Computed values

| Crystal | Symmetry | System | Method | Result | observed |
|---|---|---|---|---|---|
| Fe8GaC4 | I4/m | on the lattice of Fe8GaN4 | HSE06 | largest spin moment on one atom 2.266 μB | - |
| rhombohedral Ti₂Cr₂C₃N | No. 166 | - | r²SCAN | energy of formation -0.65 eV per atom | - |
| tetragonal SrZnBiF | No. 129 | ε_biax = +0.5% in the (001) plane | r2SCAN+SOC | energy relative to the unstrained cell 0.297 meV/atom; mean in-plane stress, positive in tension 0.414 GPa | - |
| cubic Co₂FeSi | No. 225 | - | LDA | energy of formation -0.39 eV per atom | formation enthalpy -154 kJ/mol (powder, 298 K, high-temperature direct synthesis calorimetry) |
| hexagonal Mg₃Y₃ZnSi₂ | No. 189 | - | GGA-PBEsol | energy of formation -0.55 eV per atom | - |
| monoclinic SnPb₂STe₂ | No. 12 | ordered variant in C2/m | r²SCAN | volume 31.3 Å³ per atom | - |
| hexagonal ZrCr₆Ge₆ | No. 191 | -0.75% axial strain in the [0001] direction | r²SCAN | density of states within about 0.4 eV of the Fermi level 0.738 states/eV per atom; energy relative to the unstrained cell 0.975 meV/atom; uniaxial stress, positive in tension -2.988 GPa | - |
| tetragonal Y₄BiS₃ | No. 139 | - | GGA-PBEsol | elastic constant C33 222.6 GPa; elastic constant C44 22.37 GPa; Poisson's ratio (Hill average) 0.290; longitudinal speed of sound in a polycrystal 4.864 km/s; transverse speed of sound in a polycrystal 2.645 km/s; elastic Debye temperature 308.5 K | - |
| orthorhombic LaZr₂Pb | No. 63 | - | GGA-PBEsol | bulk modulus 64 GPa | - |
| cubic TiIrCoCu | No. 216 | - | LDA | energy of formation -0.30 eV per atom | - |
| monoclinic ordered Rb₁.₅K₀.₅HgPb | No. 6 | - | PET-OMAD-S (machine-learned potential) | volume 40.6 Å³ per atom | - |
| UAu2 | Cmmm | +1% biaxial strain in the (001) plane | SevenNet-l3i5 (machine-learned potential) | volume 20.8 Å³ per atom | unstrained UAu2 (P-3m1): volume 20.30 Å³/atom (diffraction) |